cubic Ba₂BiTaO₆ (No. 225), (001) plane strained biaxially by -0.8% by GGA-PBE → density 7.821 g/cc, average nearest-neighbor distance 2.239 angstrom, min. Ta–1NN distance 1.992 angstrom, longest Ta bond length in the first coordination shell 2.009 angstrom, strain component in the direction normal to (001) 0.436 %
HfSiO4 (Fmmm), -1.6% uniaxial strain along [010] by GGA-PBEsol → volume per atom 23.4 Å3/atom [observed: unstrained HfSiO4 (I41/amd): volume = 10.73 Å³/atom (diffraction)]